Computed values

Compound; Symmetry; Case; Method; Remark; Result; experiment
V2AgO6; P-1; temperature: 300; Boltzmann equation in the hybrid HSE06; -; "phonon ⟨Γ/ω⟩ at 300 K (HSE06, BTE) 2.82 %; relative coherence contribution to the lattice thermal conductivity at 300 K (BTE, HSE06) 8.46 %"; -
ZnCu2O4; I4_1/amd; -; HSE06; -; "ω_max(Γ) in HSE06 without LO-TO splitting 719 1/cm; IR intensity of the strongest mode (HSE06) 2352 km/mol per formula unit; volume-normalised total infrared band strength at the HSE06 level 43.91 km/mol per Å³; HSE06-calculated ratio of the strongest infrared line's strength to the summed strength of all lines 69 %; wavenumber of the most intense infrared band calculated with HSE06 634 1/cm"; -
AlHf2N MAX phase; -; -; r2SCAN+rVV10, Reuss's bound at 300 K; -; bulk modulus in the Reuss approximation at 300 K using r²SCAN with van der Waals corrections 163.6 GPa; -
Co4Mn3Ge; R-3m; (12-38) surface; r2SCAN; -; work function 4.22 eV; -
zinc-blende AlAs; F-43m; -; AMSET without the carriers' screening of phonons (r2SCAN's bands fitted to HSE06's, with spin-orbit coupling); -; "hole mobility at 600 K (AMSET) 54 cm2/V·s; maximum p-type power factor at 600 K from AMSET 29.7 μW/(cm K²); AMSET thermopower at 600 K for 10¹⁹ cm⁻³ hole doping 404 uV/K; p-type zT_max at 600 K for an assumed κ_lat 0.85; second-best-axis μp at 600 K computed with AMSET 54 cm2/V·s; hole POP scattering rate at 600 K (undoped crystal) 46.4 per ps"; -
CoGa2O4; Fd-3m; temperature: 300, mass of: Ga, mass: 52.0; Boltzmann equation in r2SCAN+U, with Ga's mass set to 52; without scattering by spins; "b-axis lattice thermal conductivity κl at T = 300 K from Boltzmann transport theory in r2SCAN+U, with one element assigned a different mass 24.68 W/m·K; κL along c at 300 K (r2SCAN+U BTE, modified mass for one element) 24.68 W/m·K"; -
LiCuIn2Se4; I-4; -; r2SCAN; -; formation energy from the elements -0.80 eV per atom; -
La2Pt3Si; Pmm2; -; r2SCAN; -; formation energy from the elements -1.21 eV per atom; -
ZnNi3La2Si4; P-4m2; -; r2SCAN; -; "λ × mean-squared phonon energy from r2SCAN (SOC correction included, if any) 206 meV²; Allen-Dynes logarithmic average frequency ωln (r2SCAN, any SOC correction included) 19.5 meV"; -
InMg2PN4; Pmn2_1; -; r2SCAN; -; "ρ 4.37 g/cm^3; signed distance to the hull of all other phases (positive above) 8 meV/atom; cohesion energy 4.41 eV per atom"; -
ZrMgO3; R-3; -; r2SCANh; -; formation energy from the elements -3.39 eV per atom; -
BeHg3Se4; P-43m; (110) surface; r2SCAN+rVV10; -; γ_surf 0.36 J/m^2; -
ReAl12; Im-3; -; r2SCAN; -; volume per atom 16.1 Å³/atom; -
Hf4ON; P2_1/c; -; r2SCAN; -; "modulus of rigidity 117 GPa; modulus of elasticity in tension 291 GPa"; -
Sc3RbSe4; P6_3/mmc; -; r2SCAN; -; volume per atom 23.8 Å³/atom; -
Zn2CaAs2; P-3m1; -; a thermal average over PBEsol's bands (fitted to HSE06's); -; electron conductivity effective mass (HSE06) 0.247 m0; -
PbCaO3; Pnma; -; HSE06; -; "calculated lowest direct bandgap 1.71 eV; calculated band gap with SOC 1.70 eV"; -
tetragonal InTe; I4/mcm; -; r2SCAN+rVV10; -; "ρ 6.28 g/cm^3; signed distance to the hull of all other phases (positive above) 67 meV/atom; cohesion energy 2.95 eV per atom; DOS(EF) 0.02 per eV per atom"; density 6.29 g/cm³ (298 K)
wolframite-type ScNbO4; P2/c; start: r²SCAN; G0W0@r2SCAN; -; "minimum direct G0W0 band gap (r2SCAN starting point) 5.52 eV; difference between the direct and fundamental band gaps (G0W0 from r2SCAN) 0.04 eV"; band gap 4.8 eV (monoclinic wolframite-type, powder, UV-vis diffuse reflectance)
GaFeBi2O6; R3; temperature: 300; Boltzmann equation in r2SCAN+U; -; "mode-averaged phonon linewidth normalized by frequency at 300 K in r2SCAN with a Hubbard U correction 4.8 %; off-diagonal share of the phonon thermal conductivity at 300 K in an r2SCAN+U BTE calculation 15.99 %"; -
Ca3SbBO3; P6_3/mmc; -; HSE06; -; calculated lowest direct bandgap 3.24 eV; -
RaSrDy4O8; Pmc21; -; PBE0; -; static relative permittivity 21.0; -
CuK2Sb; Cmcm; gap: HSE06, wavelength: 589, thickness: 500; r2SCAN with independent particles and HSE06's gap, at long wavelengths; -; "index of refraction n(λ → ∞) at the independent-particle level 2.52; Δn(ω→0) in the IPA 0.365"; -
Re4As5S4; F-43m; -; r2SCAN; -; "width of the photon-energy range with indefinite permittivity 0.00 eV; chroma in the L*a*b* color space 3; L* 72; a* (+ red, − green) -3; color coordinate b* 1; lowest plasma energy ħω_p over all polarisations 1.64 eV"; -